When Ba3Mg2As4 [C2/m] is calculated with PET-MAD-S 1.6 (machine-learned potential), the bulk modulus B_0 is 40 GPa.
We ran BEEF-vdW on TaNbCo4Al6 [I4/mmm] (+0.5% biaxial strain in the (100) plane) and found that its DOS near E_F (about ±0.4 eV) is 0.544 states/eV per atom, its elastic strain energy is 0.527 meV per atom and its half-trace of the in-plane stress tensor (compression negative) is 1.421 GPa.
When BaCu2Mg2 [I4/mmm, tetragonal] is calculated with PET-OMat-S (machine-learned potential), the atomic volume is 23.8 Å³/atom.
We ran LDA on Ba2HgIn [Fm-3m] and found that its heat of formation is -0.52 eV/atom.
When Ca2MgSe3 [P-3m1, trigonal] is calculated with vdW-DF3-opt2, the directionally averaged hole effective mass (harmonic mean) is 0.409 m₀, the VRH shear modulus G is 35.32 GPa, the Young's modulus (Voigt–Reuss–Hill average) is 87.32 GPa, the elastic constant C11 is 98.83 GPa and the elastic constant C12 is 31.73 GPa.
We ran optPBE-vdW on Pd4Si [Cmmm, orthorhombic] and found that its DOS near E_F (about ±0.2 eV) is 0.436 states/eV per atom.
When Al6Co3NiTi2 [I4mm, tetragonal] (at 1.5 GPa) is calculated with r²SCAN, the DOS near E_F (about ±0.4 eV) is 0.571 states/eV per atom.
In experiments on SnTe (cubic, Fm-3m), the density is 6.45 g/cm³. When tin telluride [P3m1, trigonal] is calculated with r2SCAN+rVV10, the lattice constant a is 4.184 Å, the lattice parameter c is 4.696 Å, the density is 5.744 g cm⁻³, the ⟨d_NN⟩ is 2.947 Å and the average distance between Sn and its 3 nearest neighbours is 2.947 Å.
When HfPt2S8Zr [C2/m, monoclinic] is calculated with PET-OMat-S+D3(BJ) (machine-learned potential), the atomic volume is 19.7 Å³/atom.
When Cd2Hg4S3Se3 [P1, triclinic] is calculated with LDA, the heat of formation is -0.35 eV/atom.
We ran HSE06+D3(BJ) on Al2InSe3 [C2/m, monoclinic] and found that its atomic volume is 25.3 Å³/atom.
We ran r²SCAN on I3K2Rb [P-3m1, trigonal] (remark: without LO-TO splitting) and found that its highest phonon wavenumber at q = 0 (without LO–TO splitting) is 128 1/cm.
In experiments on Ta2O5 (Pmmm), the volume is 12.73 Å³/atom (diffraction). When tantalum pentoxide [Cmmm, orthorhombic] is calculated with GGA-PBEsol, the atomic volume is 13.8 Å³/atom.
Experiment gives TaV2 (Fd-3m) a bulk modulus of 194 GPa (C15, 298 K). We ran GGA-PBEsol on C15 TaV2 [Fd-3m] and found that its bulk modulus B_0 is 213 GPa.
When RuTa2 [I4/mmm, tetragonal] is calculated with BEEF-vdW, the atomic volume is 16.8 Å³/atom.
We ran optB88-vdW on CuMgRhSc [F-43m, cubic] and found that its heat of formation is -0.46 eV/atom.